According to PBEsol, ordered Cr2As0.5P0.5 (P4/nmm, tetragonal) (superlattice period 2 + 2) (remark: not the ground state) has a volume of 13.9 Å³ per atom.

At the vdW-DF3-opt1 level, tetragonal TiIr shows a volume of 14.7 Å³ per atom. Measurements on it find a volume of 15.21 Å³/atom (diffraction).

According to SevenNet-l3i5 (machine-learned potential), Ga4Se3STe2 (Cm, monoclinic) has a volume of 29.6 Å³ per atom.

According to SevenNet-l3i5 (machine-learned potential), Li2MnBr2Cl2 (Cmmm, orthorhombic) (superlattice period 1 + 1) has a volume of 22.6 Å³ per atom.

According to r2SCAN+SOC, Nb2Ir2SiGe (P-6m2) has a volume of 15.1 Å³ per atom.

According to SevenNet-l3i5 (machine-learned potential), Sc4ZrTiO2 (P-3m1, trigonal) (superlattice period 2 + 2) (remark: doubtful: it relaxed to a cell whose proportions differ from the given one's by over 8%) has a volume of 16.4 Å³ per atom.

According to r2SCAN, Nb5RuSi2 (P-4m2, tetragonal) has a volume of 15.9 Å³ per atom.

At the PBEsol level, SrPbBr (R-3m, rhombohedral) shows a volume of 33.3 Å³ per atom.

According to SCAN, rock-salt hafnium(III) nitride has a volume of 11.4 Å³ per atom. In experiments on it, the volume is 11.53 Å³/atom (diffraction).

At the PBEsol level, Ba2Cu2BiAs (P-3m1, trigonal) (superlattice period 2 + 2) shows a volume of 27.2 Å³ per atom.

According to PET-OMat-S (machine-learned potential), Mn2CoIn (F-43m) (remark: not the ground state) has a volume of 14.5 Å³ per atom.

At the PBEsol level, KAgBr2 (Pmmn, orthorhombic) (superlattice period 2 + 2) shows a volume of 28.4 Å³ per atom.

According to PET-OMat-S (machine-learned potential), Hf3Zr3PtPd (R-3) (2 + 2 superlattice) has a volume of 20.2 Å³ per atom.

At the r2SCAN level, WIr2Pt2 (P4/m, tetragonal) (superlattice period 1 + 1) shows a volume of 14.9 Å³ per atom.

According to r2SCAN+D3(BJ), CuAgC4N6 (Amm2, orthorhombic) (superlattice period 2 + 2) (remark: doubtful: two programs disagree under rev-vdW-DF2) has a volume of 13.1 Å³ per atom.

At the rMS-RPBEl level, Ti2ON (P4/mmm, tetragonal) shows a volume of 9.7 Å³ per atom.